With PET-OMat-S+D3(BJ) (machine-learned potential), we obtain for trigonal La2CCl2 (P-3m1, trigonal) an elastic stiffness coefficient c44 of 13.34 GPa and a Poisson's ratio from the Hill-averaged bulk and shear moduli of 0.270.
With RPA@r2SCAN, we obtain for rhombohedral Ir3Au (R-3m, rhombohedral) a ΔEf of 0.16 eV atom⁻¹.
With rev-vdW-DF2, we obtain for hexagonal InBi (P-6m2, hexagonal) a volume per atom of 30.8 Å³ per atom. When InBi (P4/nmm) is measured, the volume is 29.88 Å³/atom (diffraction).
Calculations on rhombohedral In4Al2P3Sb2As (R3, rhombohedral) (-1.5% isotropic strain within the (10-10) plane) with HSE06 yield a volume per atom of 26.5 Å³ per atom.